Ru2GaB [C2/c], Pt substituting for Ru, 1 in 12 by PET-OMAD-S (machine-learned potential) → ΔE$_{sub}$ 0.02 eV
monoclinic FeCo$_2$Pt$_5$Ni$_2$ (110) [No. 10], film thickness 4.6 Å by PET-OMat-S (machine-learned potential) → E$_{surf}$ 2.00 J m⁻²
ZrAg5 [P4/mmm], (110) surface, 8.3 Å film by hybrid DFT (HSE06) (remark: doubtful: it includes the strain energy of another functional's geometry) → E$_{surf}$ 1.06 J m⁻²
Y3NiGa3Si2 [P31m], neutral Si vacancy, 27-atom cell by DFT (r2SCAN) → DOS within ~0.4 eV of E$_F$ 0.406 states/eV per atom
wurtzite-derived beta-CuGaO$_2$ by vdW-DF2 → calculated maximum gap around the Fermi energy 0.201 eV, calculated E$_{LUMO}$ − E$_{HOMO}$ 0.201 eV; vs experiment: band gap 1.47 eV (powder, diffuse reflectance absorption edge)
orthorhombic GaAl$_4$PSb$_4$ (100) [No. 44], film thickness 8.5 Å by DFT (PBEsol) → electron affinity 4.22 eV
tetragonal Hf$_2$FePtSb$_2$ [No. 122] by hybrid DFT (HSE06) (remark: doubtful) → direction-averaged hole mass m$_h$ (harmonic mean) 1.047 m_e
trigonal Zr$_3$SSe$_5$ [No. 157], sheet, 1 monolayer by r2SCAN+D3(BJ) → electron affinity 5.15 eV
tetragonal Ti$_2$WGe$_2$ [No. 127], neutral vacant Ti site ($\mathrm{Va_{Ti}}$), supercell size: 30 atoms, reference: pure elements by DFT (PBEsol) → E$_f$ 2.86 eV
wurtzite ZnSe [P63mc], Be substituting for Zn, 1 in 24 by hybrid DFT (HSE06) → calculated maximum gap around the Fermi energy 2.543 eV, calculated E$_{LUMO}$ − E$_{HOMO}$ 2.543 eV; vs experiment: undoped ZnSe (wurtzite, P63mc): band gap 2.8 eV (300 K, direct)
monoclinic Zn$_2$Sn$_2$GeO$_8$ (100) [No. 12], film thickness 15.6 Å by MACE-MPA-0 (machine-learned potential) → E$_{surf}$ 0.26 J m⁻²
tetragonal Ti$_3$MoCo$_2$Cu$_2$ [No. 99], neutral vacant Co site ($\mathrm{Va_{Co}}$), 32-site supercell by DFT (PBEsol) → maximum host-atom displacement 0.089 angstrom
trigonal MgZn$_3$Se$_3$Te (11$\bar{2}$0) [No. 156], film thickness 4.1 Å by hybrid DFT (HSE06) → valence band maximum below the vacuum level 6.56 eV
trigonal Mg$_2$CdZnS$_4$ [No. 156], neutral native Mg interstitial ($\mathrm{Mg_{i}}$), 48-site supercell by DFT (PBEsol) → calculated maximum gap around the Fermi energy 1.062 eV, calculated E$_{LUMO}$ − E$_{HOMO}$ 1.062 eV
trigonal NiAl [No. 156], Ni-site Fe ($\mathrm{Fe_{Ni}}$) (site 2 of 3), 16.7% Fe doping by DFT (LDA) → DOS within ~0.4 eV of E$_F$ 0.656 states/eV per atom, spin polarization near E$_F$ -13.76 %, M$_{tot}$ per cell 2.519 μ_B, largest local spin magnetic moment μ$_{spin}$ 2.226 μ_B
orthorhombic Ba$_2$As [No. 62] by DFT (PBEsol) → DOS within ~0.4 eV of E$_F$ 0.839 states/eV per atom
Co3PtPd2 [C2/m] by EAM (force field) → Hill-averaged shear modulus G$_H$ 60.98 GPa, Hill Young's modulus E$_H$ 167.2 GPa, polycrystalline Poisson's ratio ν (Hill average) 0.371, speed of sound (longitudinal, polycrystalline) 4.895 km s⁻¹, transverse acoustic velocity v$_T$ in polycrystalline form 2.217 km s⁻¹, Debye temperature from elastic constants 316.1 K
rhombohedral Ca$_4$HfNb$_3$N$_8$ [No. 166], neutral H in an interstitial position ($\mathrm{H_{i}}$), supercell size: 32 atoms, reference: pure elements by DFT (r2SCAN) → E$_f$ 1.10 eV
Pt3Ni2Au [P4/mmm], (110) surface, 7.7 Å film by PBEsol+DMFT → highest long-lived on-site d-electron moment in the paramagnetic (PM) phase 0.567 μ_B, largest equal-time local magnetic moment of any d shell 1.078 μ_B, quasiparticle mass renormalisation 1.764
cubic RhGaSb [No. 216], neutral Ga antisite on the Sb site ($\mathrm{Ga_{Sb}}$), supercell size: 24 atoms, reference: pure elements by OFR2 (remark: doubtful: it includes the strain energy of another functional's geometry) → E$_f$ 0.21 eV
tetragonal RuAl$_2$ [No. 139] by mBJ → calculated E$_{LUMO}$ − E$_{HOMO}$ 0.000 eV
orthorhombic VSe [No. 63] by GW (G₀W₀@HSE06) → calculated maximum gap around the Fermi energy 2.660 eV, calculated E$_{LUMO}$ − E$_{HOMO}$ 2.660 eV
orthorhombic TiGeO$_4$ [No. 26] by hybrid DFT (HSE06) → calculated maximum gap around the Fermi energy 4.577 eV, calculated E$_{LUMO}$ − E$_{HOMO}$ 4.577 eV
tetragonal Zr$_2$Ag$_3$ (100) [No. 129], film thickness 7.0 Å by DFT (r2SCAN) → average nearest-neighbor distance ⟨d$_{NN}$⟩ 2.841 angstrom, separation of the film's two opposite outermost atomic planes 5.480 angstrom, shortest interatomic distance d$_{min}$ 2.800 angstrom